First-principles data

Sc₆UO₁₂ (R3̄)
functional: DFT (r2SCAN)
cell volume per atom: 11.9 Å³ per atom

Na₃YIn₂O₆ (C2/m)
functional: DFT (r2SCAN)
cell volume per atom: 12.8 Å³ per atom

Sr₂PtAlO₆ (P1̄)
functional: DFT (r2SCAN)
cell volume per atom: 11.5 Å³ per atom

Sc₂ZrRh₅Si₂ (P4/mbm)
functional: DFT (r2SCAN)
cell volume per atom: 15.7 Å³ per atom

Mg₄PtAg₃ (P4/mmm)
functional: DFT (r2SCAN)
cell volume per atom: 17.3 Å³ per atom

Zr₂MnAl₃ (R3̄m)
functional: DFT (r2SCAN)
cell volume per atom: 17.5 Å³ per atom

K₄LaAc₃Te₈ (R3̄m)
functional: r²SCAN+rVV10
cell volume per atom: 40.2 Å³ per atom

ScTc2Be9 (P63/mmc)
functional: DFT (r2SCAN)
cell volume per atom: 9.8 Å³ per atom

Ca₆Ag₃Ge₅ (Cm)
functional: DFT (r2SCAN)
cell volume per atom: 23.7 Å³ per atom

InVO4 (I41/amd)
functional: DFT (r2SCAN)
cell volume per atom: 12.2 Å³ per atom
experiment: InVO4 (Cmcm): volume = 13.53 Å³/atom (diffraction)

La₂Pd₃Ga₄Sn (P4̄m2)
functional: DFT (r2SCAN)
cell volume per atom: 20.4 Å³ per atom

TlYCdCl₆ (P3̄1c)
functional: r²SCAN+rVV10
cell volume per atom: 30.3 Å³ per atom